First-principles data

At the r2SCAN+rVV10 level, Ca4Bi2O9 in P-3c1 shows a computed band gap of 2.1 eV. At the r2SCAN+D4 level, wurtzite-derived Zn3WN4 shows a computed band gap of 3.0 eV. As measured, Zn3WN4 (Pmn21) has a band gap of 4.0 eV (powder, diffuse reflectance). According to DFT-r2SCAN, Mn5Ga2Si in Cmcm has a computed band gap of 0.0 eV. At the DFT-r2SCAN level, CsLi3Te2 in C2/m, no. 12 shows a computed band gap of 3.1 eV. At the DFT-PBEsol level, V3Cr2B6 in Cmmm shows a computed band gap of 0.0 eV. At the DD-r2SCANH with spin-orbit coupling level, warwickite MgGaO(BO3) shows a computed band gap of 7.1 eV. According to DD-RSH-CAM with spin-orbit coupling, In4AsP3 in Amm2, no. 38 has a computed band gap of 1.0 eV. According to DFT-HSE06, In4GeSb2Te in I-42m has a computed band gap of 0.4 eV.